CdAl2Te4 (cadmium aluminum telluride) (P-3m1, trigonal) by rev-vdW-DF2 => mean atomic volume 32.0 Å3/atom
RuPtBe2 intermetallic (Fm-3m, cubic) by r²SCAN => mean atomic volume 10.9 Å3/atom
Br1 O1 Tb1 (P4/nmm, tetragonal) by r²SCAN+rVV10 => mean atomic volume 20.1 Å3/atom
LuCuSn (P63mc) by GGA-PBEsol => mean atomic volume 19.8 Å3/atom
ZnC2PH6Cl (Cmc21) by r²SCAN+rVV10 => mean atomic volume 12.5 Å3/atom
claudetite (As2O3) (P2_1/c, monoclinic) by HSE06+D3 => mean atomic volume 15.2 Å3/atom [expt.: volume = 16.34 Å³/atom (298 K, diffraction)]
K2Sn2O3 (potassium tin oxide) (R32, rhombohedral) by GGA-PBEsol => mean atomic volume 21.1 Å3/atom [expt.: K2Sn2O3 (R-3m): volume = 21.28 Å³/atom (diffraction)]
KPd3Bi4 (R-3m) by r²SCAN => mean atomic volume 27.0 Å3/atom
ordered Sr0.5Ca0.5Au (Fm-3m, cubic) by r²SCAN => mean atomic volume 25.6 Å3/atom
BeSnF4 (beryllium tin fluoride) (Pbcn, orthorhombic) by r²SCAN+rVV10 => mean atomic volume 12.6 Å3/atom
InSn2I5 (I4/mcm) by r²SCAN => mean atomic volume 38.9 Å3/atom
Li4RuRhSi3 (lithium ruthenium rhodium silicide) (Imm2, orthorhombic) by r²SCAN => mean atomic volume 15.8 Å3/atom
InS (indium sulfide) (I4/mmm, tetragonal) by r²SCAN+rVV10 => mean atomic volume 22.0 Å3/atom [expt.: InS (Pnnm): volume = 23.29 Å³/atom (diffraction)]
Mg2InN (P63/mmc) by r²SCAN => mean atomic volume 17.0 Å3/atom
Rb3Bi2Cl9 (rubidium bismuth chloride) (P321, trigonal) by r²SCAN => mean atomic volume 34.2 Å3/atom
rock salt TiC by r²SCAN+rVV10 => mean atomic volume 10.1 Å3/atom [expt.: volume = 10.13 Å³/atom (diffraction)]
RbScOF2 (P4/mmm) by r²SCAN => mean atomic volume 14.7 Å3/atom
Br2 Cs3 I4 La1 (P4_2/m, tetragonal) by r²SCAN+rVV10 => mean atomic volume 46.1 Å3/atom
CsN3S3 (R3m) by r²SCAN => mean atomic volume 25.5 Å3/atom
Sr2ZnMoN4 (strontium zinc molybdenum nitride) (P2_1/m, monoclinic) by BEEF-vdW => mean atomic volume 15.3 Å3/atom
TlLuTe2 (thallium lutetium telluride) (R-3m, rhombohedral) by r²SCAN+rVV10 => mean atomic volume 33.0 Å3/atom
NaCl-type NaI by r²SCAN+rVV10 => mean atomic volume 32.7 Å3/atom [expt.: volume = 33.90 Å³/atom (diffraction)]
Ti6BP2 (P-62m) by r²SCAN => mean atomic volume 14.0 Å3/atom
TaVC2 (P63/mmc) by r²SCAN => mean atomic volume 10.1 Å3/atom